Computed values

Hg₂Cd₂SeTe₃ (Amm2) by DFT-PBEsol => bulk modulus 43 GPa
Sn₃ZnO₄ (Amm2) by rVV10 => bulk modulus 34 GPa
WCoAl₅ (P4/mmm) by DFT-HSE06 => bulk modulus 147 GPa
Mo3Si4Ge2 (C2) by DFT-PBEsol => bulk modulus 206 GPa
Ti₃HfCu₂ (P4/mmm) by DFT-PBEsol => bulk modulus 129 GPa
Lu₂AlInO₆ (P2₁/c) by DFT-PBEsol => bulk modulus 186 GPa
NbZrS₂Te₂ (Cm) by rVV10 => bulk modulus 35 GPa
KBa2BiO (P4/mmm) by DFT-PBEsol => bulk modulus 38 GPa
Mg₃HgSSe₃ (Amm2) by SG4 => bulk modulus 51 GPa
Mg2LaCuP3 (P63/mmc) by DFT-PBEsol => bulk modulus 70 GPa
YZnAsO (R3̄m) by DFT-PBEsol => bulk modulus 99 GPa
SrZrTeO₆ (P312) by MACE-MPA-0 (machine-learned potential) => bulk modulus 84 GPa
ScTaAu₈ (P4/m) by DFT-HSE06 => bulk modulus 159 GPa
Pb₃HgSe₄ (P4/mmm) by GFN1-xTB (tight binding) => bulk modulus 87 GPa
NaLaIn2Cl6 (R3) by DFT-PBEsol => bulk modulus 16 GPa
SiO₂ (I4₁/amd) by DFT-r2SCAN => bulk modulus 253 GPa; vs lab value: SiO2 (rutile type, P42/mnm): bulk modulus 306 GPa (single crystal, Brillouin scattering)
Cd₃Mg₂Se₂Te₃ (R3m) by DFT-PBEsol => bulk modulus 42 GPa
In₅PAs₄ (I4̄m2) by SevenNet-l3i5+D3(BJ) (machine-learned potential) => bulk modulus 56 GPa
Ba₂LaZrO₆ (C2/m) by DFT-HSE06 => bulk modulus 103 GPa
Zr₄N₃O (Cmmm) by MACE-MPA-0 (machine-learned potential) => bulk modulus 235 GPa
Ti₄In₃ (P6/mmm) by DFT-PBEsol => bulk modulus 108 GPa
CdPbN2 (I-42d) by DFT-PBEsol => bulk modulus 109 GPa
Ga₂Al₂BP₅ (R3m) by PET-OMAD-S (machine-learned potential) => bulk modulus 89 GPa
Mn₂Co (P3̄m1) by SevenNet-l3i5 (machine-learned potential) (remark: doubtful) => bulk modulus 188 GPa